Calculated properties

Q: What does r²SCAN give for LaYO3 (C2/m)?
A: The a is 13.58 angstrom, the lattice constant b is 3.836 angstrom, the c lattice constant is 6.538 angstrom, the ρ is 6.087 g/cc, the ⟨dNN⟩ is 2.301 angstrom and the β (conventional cell) is 117.9 °.

When bulk SrO (NaCl structure, Fm-3m) is measured, the smallest direct gap is 5.79 eV (2 K, at X).
Task: estimate the HSE result for the (001) surface of rock-salt SrO (Fm-3m) (10.4 Å film).
Answer: theoretical smallest direct gap 3.369 eV

Q: What does GGA-PBEsol give for TaNbP2 (Cm)?
A: The a is 11.77 angstrom, the lattice constant b is 3.309 angstrom and the c lattice constant is 9.956 angstrom.

Q: What does PET-OMAD-S (machine-learned potential) give for ordered Cs2Sn0.5Ge0.5I6 (R-3m)?
A: The G_Hill is 5.12 GPa, the polycrystalline Young's modulus (Hill) is 13.43 GPa, the C11 is 19.22 GPa, the C12 is 7.86 GPa, the C13 is 7.57 GPa and the C33 is 22.96 GPa.

Q: What does GGA-PBEsol give for PbSn3F8 (Pm-3m)?
A: The mean high-frequency relative permittivity is 3.757, the zero-frequency electronic refractive index (directional average) is 1.938 and the ne − no is 0.000.

Task: estimate the r²SCAN result for a (11-20) slab of MoP (molybdenum monophosphide) (P-6m2) (9.6 Å film).
Answer: WF 4.59 eV

Measurements on AgBr (Fm-3m) find a band gap of 2.71 eV (single crystal, indirect, cryogenic temperature).
Task: estimate the vdW-DF2 result for rock-salt silver(I) bromide (Fm-3m).
Answer: theoretical Eg 0.91 eV

Task: estimate the r²SCAN result for indium substituting for germanium (In_{Ge}) in GeSi3C3Sn (P3m1) (1 in 4) (remark: doubtful: it includes the strain energy of another functional's geometry).
Answer: energy of substitution 0.98 eV

Q: What does GGA-PBE give for a (11-20) slab of CrN (chromium mononitride) (P-6m2) (5.4 Å film)?
A: The electronic DOS in a window of about ±0.2 eV centered on the Fermi energy is 0.842 states/eV per atom.

Task: estimate the GGA-PBEsol result for ordered TiGe0.5Si1.5 (100) (C2) (6.3 Å film).
Answer: WF 4.28 eV

Q: What does GGA-PBE give for L21 InCu2Sc (110) (6.8 Å film)?
A: The surface formation energy is 1.25 J/m^2.

Task: estimate the r²SCAN result for BaFe2S3 (Cmcm) (remark: doubtful: it includes the strain energy of another functional's geometry).
Answer: heat of formation -0.97 eV/atom

Q: What does HSE06@PBE give for Zn2CdSe3 (11-20) (P3m1) (6.1 Å film)?
A: The ionization potential (IP) is 6.25 eV.

Q: What does GGA-PBEsol give for a (0001) slab of corundum (aluminium oxide) (6.5 Å film)?
A: The ionization potential (IP) is 7.10 eV.

Task: estimate the r²SCAN+SOC result for ZrHfAl4C5 (R3m).
Answer: electronic DOS in a window of about ±0.4 eV centered on the Fermi energy 0.139 states/eV per atom

Task: estimate the r²SCAN result for CdAs2 (cadmium diarsenide) (I4_122).
Answer: bulk elastic modulus 44 GPa

Task: estimate the LDA result for antimony substituting for germanium (Sb_{Ge}) (site 2 of 2) in GeSi2N4 (Pm) (1 in 4).
Answer: total spin moment ms of the cell 1 μ_B and maximum local spin moment 0.183 μ_B

Q: What does PBE+D3(BJ) give for ordered In0.5Ga0.5Se (P-3m1) (under -1.2% of biaxial strain in the (0001) plane)?
A: The a is 3.847 angstrom and the c lattice constant is 16.63 angstrom.

Measurements on SnO2 (P42/mnm) find a volume of 11.92 Å³/atom (diffraction).
Q: What does GGA-PBEsol give for rutile SnO2 (P42/mnm)?
A: The atomic volume is 12.2 A^3/atom.

Task: estimate the PBE+D3 result for a 2D sheet of SnCdS2 (R3m) (1 layer).
Answer: hole eff. mass (directional harmonic avg.) 0.284 m0

Task: estimate the GGA-PBE result for the (11-20) surface of TaNbC2 (P-6m2) (5.5 Å film) (remark: doubtful).
Answer: electronic DOS in a window of about ±0.2 eV centered on the Fermi energy 0.257 states/eV per atom

Q: What does r²SCAN give for θ-CuAl2 (101) (5.6 Å film)?
A: The WF is 4.55 eV.

Q: What does MACE-MPA-0 (machine-learned potential) give for Ge5Si7 (P3m1)?
A: The G_Hill is 49.30 GPa, the polycrystalline Young's modulus (Hill) is 123.1 GPa, the C11 is 147.8 GPa, the C12 is 54.42 GPa, the C13 is 36.19 GPa and the C33 is 185.8 GPa.

Task: estimate the GGA-PBEsol result for HgK2O2 (100) (I4/mmm) (5.8 Å film).
Answer: ionization potential (IP) 3.09 eV

Q: What does PET-OMat-S (machine-learned potential) give for Zr3TiRe8 (P3m1)?
A: The bulk elastic modulus is 249 GPa.

Q: What does GFN1-xTB (tight binding) give for oxygen substituting for nitrogen (O_{N}) (site 1 of 2) in β-trisilicon tetranitride (1 in 16)?
A: The theoretical electronic gap between occupied and empty levels is 0.000 eV.

Q: What does WC give for a neutral phosphorus vacancy defect (v_{P}) (site 4 of 5) in B6P5As (Cm) (36-atom cell, from the pure elements) (remark: doubtful: it includes the strain energy of another functional's geometry)?
A: The energy of formation is 5.93 eV.

In experiments on bulk PbS (Fm-3m), the band gap is 0.41 eV (powder, diffuse reflectance).
Q: What does r²SCAN give for B1 lead sulphide (110) (6.4 Å film)?
A: The theoretical Eg is 0.00 eV.

Q: What does r²SCAN give for ZrTiPt2Si2 (Pmn21)?
A: The theoretical Eg is 0.00 eV.

Q: What does GGA-PBE give for Mg2BaP2 (11-20) (P-3m1) (6.6 Å film)?
A: The EA is 2.99 eV.

Task: estimate the LDA result for a neutral P-on-As antisite in CaFe2PAs (I4mm) (25-atom cell).
Answer: electronic DOS in a window of about ±0.4 eV centered on the Fermi energy 0.540 states/eV per atom

Q: What does GGA-PBEsol give for Na4SiGeO6 (Cm)?
A: The heat of formation is -2.13 eV/atom.